First-principles data

compound & symmetry & case & observed & theory & remark & result \\
\hline
BiNbBr$_{8}$ & C2/m & biaxially strained by +0.75% in the (001) plane & - & HSE06@PBE & - & calculated direct band gap 1.417 eV \\
GeHfO$_{4}$ & P6$_{3}$mc & - & - & SevenNet-0+D3(BJ) (machine-learned potential) & without LO-TO splitting & maximum zone-center phonon frequency (no LO-TO splitting) 1023 1/cm \\
Cs$_{6}$OCl$_{4}$ & R$\bar{3}$c & - & volume 38.18 Å³/atom (diffraction) & PBE & - & volume per atom 41.0 Å³ per atom \\
Pb$_{2}$Se$_{2}$VO$_{8}$Cl & P2$_{1}$ & +2.25% [010]/[100] shear strain & - & RPBE & - & electron effective mass m* 1.88 mₑ \\